## Sc7In3S12 (C2/m)
r2SCAN+rVV10 results
formation energy per atom: -1.8 eV atom⁻¹

## Fe4Ge(BO3)4(SO4)2 (P-3)
r2SCAN+U+rVV10 results
mass density: 3.92 g/cm^3
energy above the convex hull of competing phases: 64 meV atom⁻¹

## rock-salt SrTe (Fm-3m)
an optimally tuned hybrid (PBE-based, with a spin-orbit correction) results
calculated E_g,dir − E_g,fund (OT hybrid functional): 0.90 eV

## Na2CdF4 (Fd-3m)
r2SCAN+rVV10 results
formation energy per atom: -2.7 eV atom⁻¹

## Ni9Al2O12 (C2/m), (112) surface
r2SCAN+U results
ionization potential: 5.7 eV

## Ge2IrO6 (Cmmm)
r²SCAN results
average volume per atom: 10 Å³/atom

## NbPt2 (Immm)
r²SCAN results
net magnetization: 0.0 Bohr magnetons per atom

## thorium(IV) oxide (ThO2) (P42/mnm)
r2SCAN+rVV10 results
formation energy per atom: -4.0 eV atom⁻¹
expt.: ThO2 (Fm-3m): formation enthalpy = -1227 kJ/mol (298.15 K, quoted from Huber et al.)